First-principles data

ordered Cs₀.₅Rb₀.₅H₂N (space group Pm, #6), +1.5% biaxial strain parallel to (001) by GGA-PBEsol -> atomic volume 16.4 Å³/atom
BaSnTe₂ (space group R3̄m, #166) by LDA (remark: doubtful: it includes the strain energy of another functional's geometry) -> E_form -0.94 eV atom⁻¹
Rb₂AuAs (space group Cmcm, #63), fixed Cs₂AuAs cell by GGA-PBEsol -> lowest ω_opt(Γ) (< 0 if imaginary) 34.63 cm-1
Ga₇P₄Sb₃ (space group R3m, #160), fixed Ga₇P₄As₃ cell by r²SCAN -> average nearest-neighbor distance 2.338 angstrom, average of the 4 shortest interatomic distances from the Sb site 2.494 angstrom
TaP₂ (space group P1̄, #2) by optB88-vdW -> calculated E_gap 0.00 eV
ScZn₂ (space group P6/mmm, #191) by r²SCAN -> atomic volume 17.1 Å³/atom
K2NiF4-type Sr₂VO₄, ε_biax = +2.4% in the (100) plane, all other strains zero by GGA-PBEsol -> lowest ω_opt(Γ) (< 0 if imaginary) 110.0 cm-1
Ca₆HfSe₇S (space group I4mm, #107) by LDA -> atomic volume 25.0 Å³/atom
LaOs₂Al₂B (space group P4/mmm, #123) by GGA-PBEsol -> bulk resistivity at room temperature 31.9 μΩ-cm
La₆MoO₁₂ (space group R3̄, #148), +1.5% biaxial strain parallel to (101̄0) by r2SCAN+D3(BJ) -> calculated E_gap 2.80 eV
CsLi₂F₃ (space group I4/mmm, #139) by r²SCAN -> atomic volume 13.3 Å³/atom
ZrSHCl (space group R3m) by HSE06+D3(BJ) -> atomic volume 16.1 Å³/atom
Mg₂LaPd₂ (space group Fmmm, #69) by r²SCAN -> density of states N(E) averaged over approximately E_F ± 0.4 eV 0.495 states/eV per atom
IrPt₃Rh₄ (space group R3̄m, #166) by HSE -> atomic volume 14.2 Å³/atom
Ta₄Cr₃ (space group I4/mmm, #139) by GGA-PBEsol -> bulk modulus K 230 GPa
Sc5GaN6 (space group Cm) by GGA-PBEsol -> ε(0) 12.8
CaAgSeCl (space group R3̄m, #166) by SevenNet-0+D3(BJ) (machine-learned potential) -> lowest ω_opt(Γ) (< 0 if imaginary) 49.04 cm-1
Pb₂ZnSe₃ (space group Cc, #9) by r²SCAN -> lowest ω_opt(Γ) (< 0 if imaginary) 26.76 cm-1
AuAl (space group P6₃/mmc, #194) by PET-OMat-S (machine-learned potential) -> E_form -0.33 eV atom⁻¹; vs experimental value: AuAl (phase not stated): formation enthalpy -18.5 kcal/mol, or -0.401 eV/atom (298 K)
LiCuH (space group P4/mmm) by HSE -> bulk modulus K 60 GPa
CuSbSiTe₄ (space group I4̄, #82) by r²SCAN -> E_form 0.00 eV atom⁻¹
In₂TeS₄ (space group C2/m, #12), -1.5% biaxial strain parallel to (001) by RS-DDH -> calculated E_gap 1.90 eV
RbPN₂ (space group Fd3̄m, #227) by DD-PBE0 -> calculated E_gap 4.96 eV
Ge₅SnS₅Te (space group P3m1, #156), -3.6% biaxial strain parallel to (0001) by LDA -> average in-plane stress (σ_xx + σ_yy)/2 (tensile > 0) -2.151 GPa
GaPOSeS₂ (space group P1, #1) by MACE-MPA-0 (machine-learned potential) -> Hill shear modulus 14.22 GPa, modulus of elasticity (Hill average) 34.97 GPa, maximum zone-centre vibrational frequency of the computational cell 910.4 cm-1, ΔE_mix vs. P1 GaPOS₃ and P1 GaPOSe₃ 0.592 meV per atom, isotropic Poisson ratio (VRH) 0.229, longitudinal wave velocity of the polycrystalline aggregate 3.615 km s⁻¹
RbK2InCl4 (space group P2/m) by r²SCAN (remark: doubtful) -> orientationally averaged effective hole mass (harmonic average) 3.305 m0
MgLaAuGa (space group F4̄3m, #216) by HSE -> isotropic Poisson ratio (VRH) 0.370, longitudinal wave velocity of the polycrystalline aggregate 3.416 km s⁻¹, v_t (polycrystal) 1.552 km s⁻¹, Debye temperature from elastic wave velocities 183.6 K
ordered In₂.₅Ga₀.₅PBi₂ (space group C2, #5) by r²SCAN -> E_form -0.12 eV atom⁻¹
CdSe (space group R3m, #160) by Stillinger-Weber (force field) -> atomic volume 27.7 Å³/atom; vs experimental value: CdSe (P63mc): volume 28.05 Å³/atom (diffraction)
Sr6Cu2AuBi3 (space group Immm) by rev-vdW-DF2 -> atomic volume 31.7 Å³/atom
Cu₂S (space group C2/m, #12) by rVV10 -> lowest ω_opt(Γ) (< 0 if imaginary) -72.00 cm-1
GaAs, applied [110]–[001] shear of +2.25% by GFN1-xTB (tight binding) -> E_strained − E_unstrained 1.342 meV per atom, σ_shear 0.809 GPa